Calculated properties

compound  symmetry  case  functional  remark  result  experiment
HfVN2  P4/mmm  -  WC  doubtful  net magnetic moment 0.2 μB per atom  -
Fe2Pd  I4/mmm, tetragonal  -  MACE-MPA-0 (machine-learned potential)  -  shear modulus (Hill average) 50.55 GPa; Young's modulus (Hill average) 135.7 GPa; elastic constant C11 240.3 GPa; elastic constant C12 51.56 GPa; elastic constant C13 132.4 GPa; elastic constant C33 183.2 GPa  -
Cd4SeTe3  P3m1, trigonal  -  r2SCAN+rVV10  -  mean electron effective mass 0.09 electron masses  -
PbGe  P63mc, hexagonal  +1.5% biaxial (11-20) strain at constant perpendicular cell length  PBEsol  -  density of states within about 0.2 eV of the Fermi level 0.191 states/eV per atom; mean Fermi velocity 4.795 10⁵ m/s; energy relative to the unstrained cell 4.328 meV/atom; mean in-plane stress, positive in tension 1.411 GPa  -
Sr2AlNbO6 (strontium aluminum niobate)  P4/mmm, tetragonal  uniaxial strain ε = -0.75% along [100]  r²SCAN  -  calculated band gap 0.8 eV  -
cubic zirconium dihydride  -  -  LDA  doubtful: the average over energy may be far from the value at the Fermi level itself, and can even change the other way  density of states within about 0.2 eV of the Fermi level 0.451 states/eV per atom  -
GaAl2BAs4  P3m1, trigonal  -  PET-MAD-S 1.6 (machine-learned potential)  -  bulk modulus 78 GPa  -
Co4Pb2O9F2  C2/m, monoclinic  -  PBE+U  -  largest spin moment on one atom 2.520 μB  -
La2FeO4  I4/mmm, tetragonal  -  PBEsol  -  formation energy -2.7 eV per atom  -
TaNbO5  C2/m, monoclinic  -  r²SCAN  doubtful  mean electron effective mass 0.43 electron masses  -
Cr2MnSb3  P-3m1  -0.5% biaxial strain in the (0001) plane  SevenNet-l3i5 (machine-learned potential)  -  volume 20 Å³ per atom  -
KLaSi4  Pmmm, orthorhombic  -  PBE  -  formation energy -0.2 eV per atom  -
Rb2CrF6  Fm-3m  +2% biaxial strain in the (001) plane  PBEsol  -  net magnetic moment 0.2 μB per atom  -
LiIrIn2  Fm-3m, cubic  -  PBE  -  density of states within about 0.2 eV of the Fermi level 0.378 states/eV per atom; mean Fermi velocity 8.785 10⁵ m/s; shear modulus (Hill average) 39.28 GPa; Young's modulus (Hill average) 104.7 GPa; elastic constant C11 126.5 GPa; elastic constant C12 92.60 GPa  -
GeWO5  I4mm, tetragonal  -  r²SCAN  -  volume 16 Å³ per atom  -
TaSeS  -  two-dimensional structure  PBE  doubtful  work function 5.5 eV  -
NbTaC2  P4/mmm  on the lattice of HfTaC2  PBEsol  without LO-TO splitting  highest zone-center phonon frequency 570 cm⁻¹  -
CdZrCSe  P3m1, trigonal  -  PBE  -  formation energy 0.0 eV per atom  -
Zr2N2O  Cc  on the lattice of Ti2N2O  PBE  doubtful  mean electron effective mass 0.77 electron masses  -
In5GaBi6  P-4m2  -  PBEsol  doubtful  density of states within about 0.4 eV of the Fermi level 0.280 states/eV per atom  -
TiNbC2  P4/mmm, tetragonal  -  SevenNet-0 (machine-learned potential)  -  elastic constant C44 100.4 GPa; Poisson's ratio (Hill average) 0.293; longitudinal speed of sound in a polycrystal 8.543 km/s; transverse speed of sound in a polycrystal 4.623 km/s; elastic Debye temperature 693.1 K  -
NbMo3S7Se  P3m1, trigonal  -  PBE+D3(BJ)  -  calculated band gap 0.0 eV  -
GeBi2Te4  -  two-dimensional structure, biaxially strained in plane by +1.5%  r²SCAN  doubtful  ionization potential 5.5 eV  -
La2CdS4  Fd-3m, cubic  -  optB88-vdW  -  volume 29 Å³ per atom  -
Al3Ta3N8  Pm, monoclinic  -1.5% (001) biaxial strain  PBEsol  -  mean electron effective mass 0.92 electron masses  -
CaAgGe  P-62m, hexagonal  -  PBEsol  doubtful  density of states within about 0.2 eV of the Fermi level 0.564 states/eV per atom  -
CoFe  Fd-3m, cubic  -  MACE-MPA-0 (machine-learned potential)  -  volume 12 Å³ per atom  CoFe (Pm-3m): volume = 11.66 Å³/atom (diffraction)
KNbSe2  P63/mmc, hexagonal  -1% (0001) biaxial strain  PBE  -  volume 23 Å³ per atom  unstrained KNbSe2 (P63/mmc): volume = 22.34 Å³/atom (diffraction)
AgInSe2 (silver indium diselenide)  P4/mmm, tetragonal  -  PBE  doubtful  mean Fermi velocity 7.271 10⁵ m/s  -
Zn3STe2  P-3m1, trigonal  -  PET-OMAD-S (machine-learned potential)  -  shear modulus (Hill average) 29.13 GPa; Young's modulus (Hill average) 76.88 GPa; elastic constant C11 103.2 GPa; elastic constant C12 52.61 GPa; elastic constant C13 53.38 GPa; elastic constant C33 114.5 GPa  -
InS (indium monosulfide)  P63/mmc, hexagonal  initial structure: NiAs type  PET-OMat-S (machine-learned potential)  doubtful: it includes the strain energy of another functional's geometry  energy relative to the P63/mmc structure 193.4 meV/atom  -
Ga2AlN3  P3m1  -  PBE0@PBE  -  calculated band gap 4.1 eV  Ga2AlN3 (alloy, P63mc): band gap = 4.09 eV (film, photoluminescence peak)